Compound; Symmetry; System; Theory; Remark; Result; experiment
WNi4; I4/m; -; DFT-r2SCAN; -; "density of states within about 0.2 eV of the Fermi level 0.875 states/eV per atom; shear modulus (Hill average) 105.9 GPa; Young's modulus (Hill average) 279.9 GPa; elastic constant C11 368.1 GPa; elastic constant C12 193.2 GPa; elastic constant C13 222.3 GPa"; WNi4 (alloy, Fm-3m): Young's modulus 253 GPa (film, nanoindentation)
RuAgF6; R-3; +2.4% uniaxial strain along [0001], other dimensions held; DFT-HSE06; doubtful; mean electron effective mass 4.42 m_e; -
V5CuFe4; P4/mmm; -; DFT-r2SCAN; doubtful: it relaxed to a cell whose proportions differ from the given one's by over 8%; "density of states within about 0.2 eV of the Fermi level 0.760 states/eV per atom; spin polarisation near the Fermi level 0.94 %; shear modulus (Hill average) 88.47 GPa; Young's modulus (Hill average) 211.2 GPa; elastic constant C11 216.5 GPa; elastic constant C12 62.54 GPa"; -
Fe5Ir; Cmmm; at 7.5 GPa; DFT-PBEsol; -; "lattice constant a 3.996 Å; lattice constant b 8.557 Å; lattice constant c 3.990 Å; density 11.47 g/cm³; mean distance to the nearest neighbour 2.430 Å; shortest distance from Ir to its first shell of neighbours 2.476 Å"; -